* MnRu2CoGe2 in P3m1: GGA-PBEsol magnetic moment per atom 0.67 μ_B/atom
* Mn2Pd3Ag3 in I4mm, uniaxial strain ε = -1.5% along [001]: GGA-PBE magnetic moment per atom 1.10 μ_B/atom
* cubic K2ReBr6, +1.2% (001) biaxial strain: GGA-PBEsol (remark: not the ground state) magnetic moment per atom 0.33 μ_B/atom
* ThCr2Si2-type LaCo2P2: GGA-PBE magnetic moment per atom 0.16 μ_B/atom; vs experimental value: net moment = 0.184 μB/atom (at 2 K, from Arrott plots of the magnetisation, on a single crystal)
* CrGaS2Br2 in Pmm2: HSEsol magnetic moment per atom 0.50 μ_B/atom
* K3VO3 in P213: PBE+U magnetic moment per atom 0.00 μ_B/atom
* ThCo3 in R-3m: GGA-PBEsol magnetic moment per atom 0.15 μ_B/atom
* Mn2Ni4ZnGe in C2/m: GGA-PBEsol magnetic moment per atom 1.00 μ_B/atom
* RhCo3 in Pmm2, uniaxial strain ε = -1.5% along [001]: GGA-PBE magnetic moment per atom 1.42 μ_B/atom
* CaMgMn2Bi4 in Pmm2: GGA-PBEsol magnetic moment per atom 0.00 μ_B/atom
* RuCoNi2Al5 in Pmm2: GGA-PBEsol magnetic moment per atom 0.20 μ_B/atom
* Pb2RuHfO6 in I4/m: SCAN magnetic moment per atom 0.20 μ_B/atom